First-principles data

* Ge2VBiS5 [P3m1], at 3 GPa: HSEsol net spin moment 0.2 μB per atom
* EuPbSiO4 [P2_12_12_1]: PBE+U net spin moment 1.0 μB per atom
* PbMnS3 [P63mc]: PBEsol net spin moment 0.6 μB per atom
* LaNi12C6 [R-3m]: PBE net spin moment 0.0 μB per atom
* Mn2CO [R-3m]: LDA net spin moment 1.3 μB per atom
* MnCo6Pt [P4/mmm], (100) plane strained biaxially by +1.5%, remaining dimensions unchanged: PBEsol net spin moment 1.4 μB per atom
* CdMnSeTe [R3m], +1% uniaxial strain along [0001]: SCAN (remark: not the ground state) net spin moment 1.2 μB per atom
* TiFeCoNi [Pmm2], on the lattice of MnFeCoNi: r2SCAN (remark: doubtful) net spin moment 0.7 μB per atom
* rutile-type manganous fluoride: SCAN (remark: not the ground state) net spin moment 1.7 μB per atom
* IrCo3 [Cmc2_1]: PW91 net spin moment 1.3 μB per atom
* MnFeCr4S8 [F-43m], -2% uniaxial strain along [110]: PBEsol (remark: not the ground state) net spin moment 1.4 μB per atom
* CrMnSb2 [Pnnm], keeping the CrMnAs2 lattice: LDA net spin moment 0.8 μB per atom
* L10 NiPt: LDA (remark: doubtful) net spin moment 0.2 μB per atom; vs measured: NiPt (disordered, Fm-3m): saturation moment per atom = 0.25 μB (disordered, vibrating sample magnetometer)
* Y3MnRh5 [R-3]: PBE net spin moment 0.0 μB per atom
* La2CoMnO6 [P21/c]: r2SCAN net spin moment 0.6 μB per atom; vs measured: saturation moment per atom = 0.568 μB (powder, 5 K, vibrating-sample magnetometry at 5 T)
* ordered TiCl1.5Br1.5, 2D slab, biaxial in-plane strain ε = +0.5%: PBEsol net spin moment 0.2 μB per atom
* Cs3CuF5 [P4/mbm], +3% uniaxial strain along [110], other dimensions held: PBEsol+U net spin moment 0.1 μB per atom
* gadolinium orthoaluminate [R-3c]: PBE net spin moment 1.4 μB per atom
* half-Heusler MnPdSb [F-43m], spins alternating (001) planes: PBE net spin moment 0.0 μB per atom; vs measured: MnPdSb (C1b, F-43m): saturation moment per atom = 1.32 μB
* Co2NiCu [Cm]: BLYP net spin moment 0.9 μB per atom
* Cu2Co3Ni3 [R-3m]: PBEsol net spin moment 0.8 μB per atom
* Mn2SO4F2 [C2/c]: r2SCAN net spin moment 0.0 μB per atom
* MnFePt6 [I4/mmm]: r2SCAN net spin moment 0.0 μB per atom
* FeCr2O4 [Fd-3m], +2% biaxial strain in the (001) plane, other dimensions held: r²SCAN+rVV10 net spin moment 0.3 μB per atom; vs measured: unstrained FeCr2O4 (spinel, Fd-3m): saturation moment per atom = 0.11 μB
* MnNiZn2Te4 [Pmm2], +2% biaxial strain in the (001) plane: TASK net spin moment 0.9 μB per atom
* Ag6Mn2O7 [P2/c]: r2SCAN net spin moment 0.4 μB per atom
* cubic MnTi2O4: PBE+U net spin moment 0.5 μB per atom
* potassium trifluorocobaltate(II) [P4/mmm], pressurized to 6 GPa: r2SCAN net spin moment 0.0 μB per atom
* VRh2Sn [I4/mmm]: SCAN net spin moment 0.4 μB per atom
* LiInFe4O8 [F-43m]: PBE (remark: not the ground state; doubtful) net spin moment 1.2 μB per atom
* Ti3Mn3InSb [Amm2]: PBEsol (remark: doubtful) net spin moment 0.6 μB per atom
* vanadium(II) selenide [P6_3mc]: PBE net spin moment 1.5 μB per atom